DFT results

When In2Al2BAs5 (Cm) ((001) biaxial strain, ε = -3%) is calculated with HSE06@PBE, the calculated E_gap is 1.09 eV.
We ran DFT (PBEsol) on GeSi2N4 (Pm) and found that its orientationally averaged effective hole mass (harmonic average) is 1.192 m₀.
When LiBiSe3 (R-3c) (on the lattice of LiNbSe3) is calculated with DFT (r2SCAN), the mean density of states in a window of roughly ±0.2 eV centred on E_F is 0.735 states/eV per atom.
When Ni3Cu4 (C2/m) (+0.5% [010] uniaxial strain) is calculated with DFT (PBE), the net spin moment is 0.04 μB per atom.
When NbW3S8 (Pmm2) ((010) biaxial strain, ε = +0.5%) is calculated with PBE+D3(BJ), the volume per atom is 17.8 A^3/atom.
We ran DFT (PBE) on CoCuAl (F-43m) (ε_biax = +1.5% in the (111) plane, all other strains zero) and found that its mean density of states in a window of roughly ±0.2 eV centred on E_F is 1.142 states/eV per atom, its avg. Fermi velocity v_F is 2.430 10⁵ m/s, its spin polarization P close to the Fermi level is -50.12 %, its maximum site-projected spin moment is 0.894 μ_B and its mean in-plane normal stress in the tension-positive convention is 2.918 GPa.
We ran DFT (PBE) on YCo5 (P6/mmm) (-1% biaxial strain in the (10-10) plane) and found that its net spin moment is 1.17 μB per atom. When unstrained YCo5 (CaCu5 type, P6/mmm) is measured, the saturation moment per atom is 1.37 μB (1.4 K).
We ran rSCAN on HfMoN2 (P-6m2) (15 GPa) and found that its mean density of states in a window of roughly ±0.2 eV centred on E_F is 0.242 states/eV per atom and its avg. Fermi velocity v_F is 2.554 10⁵ m/s.
When In3GaSbP3 (R3m) ((0001) biaxial strain, ε = -1%) is calculated with DFT-LDA, the energy relative to the unstrained structure is 2.169 meV/atom and the mean in-plane normal stress in the tension-positive convention is -1.335 GPa.
We ran AM05 on TaNbRu5Rh (Pmm2) and found that its calculated E_gap is 0.00 eV.
When HfCrSi (Pnma) is calculated with DFT (PBE), the formation enthalpy is -0.59 eV/atom.
We ran PBE+D3(BJ) on BiTaSe4 (P-6m2) ((0001) biaxial strain, ε = -1.5%) and found that its volume per atom is 23.6 A^3/atom.
We ran PET-OMat-S (machine-learned potential) on InGaAl2N4 (P-42m) and found that its C44 is 131.2 GPa, its isotropic Poisson ratio (VRH) is 0.254, its empirically estimated Vickers hardness is 14.64 GPa, its longitudinal sound velocity v_l (polycrystalline) is 7.639 km s⁻¹, its polycrystalline transverse sound velocity is 4.388 km s⁻¹ and its elastic Debye temperature θ_D is 631.4 K.
We ran optB88-vdW on CuPt-ordered InAs0.5Sb0.5 and found that its C44 is 17.75 GPa, its isotropic Poisson ratio (VRH) is 0.291, its empirically estimated Vickers hardness is 2.982 GPa, its longitudinal sound velocity v_l (polycrystalline) is 3.564 km s⁻¹, its polycrystalline transverse sound velocity is 1.934 km s⁻¹ and its elastic Debye temperature θ_D is 199.2 K.
When BaVSe3 (P63/mmc) (opposite spins on successive (0001) layers) is calculated with DFT-LDA, the volume per atom is 22.9 A^3/atom. In experiments on BaVSe3 (P63/mmc), the volume is 24.87 Å³/atom (diffraction).
When NiPt (R-3m) (+2.4% strain along the [0001] axis, no transverse cell relaxation) is calculated with MEAM (force field), the energy relative to the unstrained structure is 7.089 meV/atom and the uniaxial tensile stress (negative in compression) is 6.943 GPa.
We ran DFT (PBEsol) on Rb4GaTaF12 (P-3m1) and found that its density is 4.282 g cm⁻³, its nearest-neighbor distance averaged over all atoms is 2.098 Å, its a is 5.953 Å, its lattice parameter c is 10.37 Å and its average Ta-site bond length (6 nearest neighbors) is 1.909 Å.
We ran DFT (PBEsol) on beta-Y2Si2O7 (C2/m) (+2.25% shear deformation between [010] and [100]) (remark: doubtful: it includes the strain energy of another functional's geometry) and found that its energy relative to the unstrained structure is 1.068 meV/atom.
When Nb5MoC3N3 (P3m1) is calculated with LDA+SOC, the mean density of states in a window of roughly ±0.4 eV centred on E_F is 0.435 states/eV per atom.
When a 2D form of MoReS4 is calculated with RPBE, the electron work function is 4.38 eV.
When SnGaGe2 (Pmm2) (constrained to the SnSiGe2 lattice) is calculated with DFT-LDA (remark: doubtful: the k-mesh, or the interpolation on it, may be too coarse), the mean density of states in a window of roughly ±0.2 eV centred on E_F is 0.466 states/eV per atom.
When Cs2CdPbBr6 (Fm-3m) is calculated with hybrid DFT (HSE06), the calculated E_g^dir is 3.500 eV.
When a 2D form of InCl3 is calculated with DFT (PBEsol), the calculated E_gap is 3.98 eV.
When ordered GaSb0.25As0.75 (P-43m) is calculated with PET-OMAD-S (machine-learned potential), the volume per atom is 24.1 A^3/atom.
We ran SevenNet-0 (machine-learned potential) on RbLiNb2O6 (R32) (remark: without LO-TO splitting) and found that its ω_max(Γ) is 844 1/cm.
When Ge2SSe (Amm2) is calculated with r2SCAN+rVV10, the volume per atom is 21.4 A^3/atom.
When wurtzite SiGe (P63mc) is calculated with DFT (r2SCAN), the relative energy vs. the C2/m polymorph is 17.68 meV/atom.
We ran DFT (PBE) on TaMo5 (Cmmm) (+2% biaxial strain in the (001) plane) and found that its volume per atom is 16.6 A^3/atom.
When RbOH (Cmcm) ((001) biaxial strain, ε = +1%) is calculated with PBE0@PBE, the calculated E_g^dir is 5.349 eV.
We ran DFT (PBE) on VWC (Pmn21) (-0.8% [100] uniaxial strain) and found that its volume per atom is 11.7 A^3/atom.
When WGeSi (Cm) is calculated with DFT (PBEsol), the volume per atom is 14.2 A^3/atom.
When Sn2SSe (Pmn21) (at 4 GPa) is calculated with r2SCAN+rVV10, the volume per atom is 23.6 A^3/atom.